Computed values

HgAu2SiS3Te (space group Cm), +2.25% (001) biaxial strain
functional: r2SCAN meta-GGA
calculated band gap: 0.3 eV

BeAg2PbO4 (space group I-4)
functional: HSE06 hybrid DFT
remark: doubtful
calculated band gap: 0.7 eV

AlPtO4 (space group Cmmm)
functional: HSE06 hybrid DFT
calculated band gap: 0.0 eV

AlNiPt2 (space group P4/mmm)
functional: LAK
calculated band gap: 0.0 eV

RbInO2 (space group R-3m)
functional: HSE06 hybrid DFT
calculated band gap: 3.6 eV

Al3P2As (space group P-4m2)
functional: HSE06 hybrid DFT
calculated band gap: 2.0 eV

AlGa3InN5 (space group R3m), +1.6% (0001) biaxial strain
functional: rVV10
calculated band gap: 0.8 eV

KBSiS4 (space group I-4)
functional: GGA-PBEsol
calculated band gap: 3.4 eV

Mo2CGe (space group R3m)
functional: HSE12
calculated band gap: 0.0 eV

ZrSSe (space group P3m1)
functional: rev-vdW-DF2
calculated band gap: 0.5 eV
measured: ZrSSe (alloy, P-3m1): band gap = 1.32 eV (optical absorption)

LiI (space group P-3m1), +0.5% uniaxial strain along [1-100]
functional: HSE06+D3
calculated band gap: 5.2 eV
measured: unstrained LiI (Fm-3m): band gap = 6.0 eV

WMoRu4Ag2 (space group Amm2)
functional: HSE06 hybrid DFT
calculated band gap: 0.0 eV

InCu2Gd (space group Fm-3m)
functional: HSE06 hybrid DFT
calculated band gap: 0.0 eV

AlGa2ScN4 (space group I-4), with the lattice vectors of ScIn2AlN4
functional: M06-HF
calculated band gap: 9.3 eV

ZnScAlSSe3 (space group P1)
functional: r2SCANh
calculated band gap: 3.1 eV

LiIrBi2O6 (space group R3)
functional: r2SCAN meta-GGA
calculated band gap: 0.0 eV